1. Rb3Co2F7 [Fmm2]: r2SCAN meta-GGA magnetization M 0.50 μ_B/atom
2. Mn2Ir4HgGe [R-3m], +3% biaxial (0001) strain at constant perpendicular cell length: DFT (PBE) magnetization M 1.03 μ_B/atom
3. CrTaN2 [R-3m]: HSE06 hybrid DFT magnetization M 0.50 μ_B/atom
4. V2Cl3Br3, sheet, lattice fixed to that of Ti2Cl3Br3: HSE06 hybrid DFT magnetization M 0.50 μ_B/atom
5. cubic LaFeO3 [Pm-3m], at 4 GPa: LAK (remark: doubtful) magnetization M 0.95 μ_B/atom; vs measured: LaFeO3 (orthorhombic perovskite, Pnma) at ambient pressure: saturation moment per atom = 0.0088 μB (single crystal, in a saturating field, weak ferromagnetic moment of canted antiferromagnet, bulk)
6. Fe3Co2 [Fmmm], (001) biaxial strain, ε = +1.5%: DFT-LDA magnetization M 2.11 μ_B/atom
7. Sc2CoGe2 [C2/m]: DFT (PBE) magnetization M 0.00 μ_B/atom
8. Pt3Fe [Cmmm], +1.5% biaxial strain in the (001) plane: DFT (PBE) magnetization M 1.03 μ_B/atom; vs measured: unstrained Pt3Fe (disordered fcc, Fm-3m): saturation moment per atom = 1 μB (disordered by cold working, low temperature)
9. CrSBr [Pmmn]: vdW-DF magnetization M 1.00 μ_B/atom; vs measured: saturation moment per atom = 0.9167 μB (orthorhombic layered van der Waals, single crystal, in a saturating field, magnetization)
10. NiFe [R-3m]: r2SCAN meta-GGA magnetization M 1.73 μ_B/atom; vs measured: Fe0.5Ni0.5 (alloy, Fm-3m): saturation moment per atom = 1.69 μB (experimental value quoted from Swartzendruber et al.)
11. Co2Ge [Pnma], (010) biaxial strain, ε = +2%: DFT (PBE) magnetization M 0.31 μ_B/atom
12. Cu2SiO4 [I41/amd], uniaxial strain ε = +0.75% along [001]: DFT (PBEsol) magnetization M 0.26 μ_B/atom
13. MnNi [Amm2], +2% uniaxial strain along [010]: r2SCAN meta-GGA magnetization M 0.00 μ_B/atom
14. La3Fe5HfO14 [P321]: PBE+U magnetization M 0.22 μ_B/atom
15. gamma-HMnO2, pressurized to 4 GPa: r2SCAN meta-GGA magnetization M 0.00 μ_B/atom
16. CdMn2SnO6 [R3], lattice fixed to that of CoMn2SnO6: AM05 magnetization M 0.80 μ_B/atom
17. CoRu2 [P-3m1], lattice fixed to that of CoAl2: DFT (PBEsol) magnetization M 0.51 μ_B/atom
18. BeCe2As2Te [P-6m2]: RPBE+D3 magnetization M 0.33 μ_B/atom
19. Co2PdNi [R-3m], -3% biaxial (0001) strain at constant perpendicular cell length: DFT (PBEsol) magnetization M 1.02 μ_B/atom
20. VNbO4 [Cmmm], (010) biaxial strain, ε = +3%: PBE+rVV10L magnetization M 0.32 μ_B/atom
21. CrMnV2O8 [C2/m]: DFT-LDA magnetization M 0.57 μ_B/atom
22. KFeAsO4 [P212121]: r2SCAN meta-GGA magnetization M 0.00 μ_B/atom
23. Gd3CuSi2 [Pnma]: PBE+U magnetization M 3.84 μ_B/atom
24. ZrTa2VN4 [Cmmm], pressurized to 3 GPa: WC (remark: doubtful) magnetization M 0.01 μ_B/atom